DFT results

Task: estimate the r2SCAN result for SrAg2PbCl6 (R-3) (-1.5% uniaxial strain along [1-100]) (remark: without LO-TO splitting).
Answer: top zone-centre optical mode 228 1/cm

Q: What does r2SCAN+rVV10 give for rhombohedral Pb2TeCl2 (R-3m) (remark: without LO-TO splitting)?
A: The top zone-centre optical mode is 177 1/cm.

Task: estimate the LDA result for tetragonal AgBiOSe (P4/nmm) (-1.5% biaxial strain in the (110) plane) (remark: without LO-TO splitting).
Answer: top zone-centre optical mode 433 1/cm

Task: estimate the HSE06 result for orthorhombic PdNiAuIn (Pmmm) (-3% biaxial strain in the (001) plane, other dimensions held) (remark: without LO-TO splitting).
Answer: top zone-centre optical mode 229 1/cm

Task: estimate the MACE-MPA-0 (machine-learned potential) result for rhombohedral LaBiTiAlO6 (R3) (remark: without LO-TO splitting).
Answer: top zone-centre optical mode 632 1/cm

Q: What does PBEsol give for 10H-carborundum (P3m1) (at 8 GPa) (remark: without LO-TO splitting)?
A: The top zone-centre optical mode is 977 1/cm.
Experiment gives SiC (3-layer polytype, F-43m) at ambient pressure a highest zone-centre phonon of 795 cm⁻¹ (Raman).

Q: What does PBEsol give for scheelite-type LuVO4 (I41/a) (remark: without LO-TO splitting)?
A: The top zone-centre optical mode is 827 1/cm.
Experimentally, it has a highest zone-centre phonon of 830 cm⁻¹ (Raman).

Task: estimate the PET-OMat-S (machine-learned potential) result for orthorhombic caesium tin bromide (Pnma) (remark: without LO-TO splitting).
Answer: top zone-centre optical mode 163 1/cm

Task: estimate the r2SCAN result for cubic Rb2CaMgF6 (Fm-3m) (at 4.5 GPa) (remark: without LO-TO splitting).
Answer: top zone-centre optical mode 524 1/cm

Task: estimate the r2SCAN result for tetragonal Mn3Ga (remark: without LO-TO splitting).
Answer: top zone-centre optical mode 257 1/cm

Task: estimate the PBEsol result for Zn4SSe3 (P-4m2) (remark: without LO-TO splitting).
Answer: top zone-centre optical mode 298 1/cm

Task: estimate the PBEsol result for TaAuCu (P-6m2) (remark: without LO-TO splitting).
Answer: top zone-centre optical mode 228 1/cm

Task: estimate the rVV10 result for triclinic SeTe2 (P1) (remark: doubtful: the cells may differ in a second way, such as a distortion that only some of them made, so their differences needn't come from the stated change; without LO-TO splitting).
Answer: top zone-centre optical mode 158 1/cm

Task: estimate the rVV10 result for YHBrI (P63mc) (-2% uniaxial strain along [0001]) (remark: without LO-TO splitting).
Answer: top zone-centre optical mode 972 1/cm

Task: estimate the r2SCAN result for cubic In4As3Bi (P-43m) (remark: without LO-TO splitting).
Answer: top zone-centre optical mode 198 1/cm

Task: estimate the PBEsol result for hexagonal ordered KBeP0.5As0.5 (P-6m2) (remark: without LO-TO splitting).
Answer: top zone-centre optical mode 588 1/cm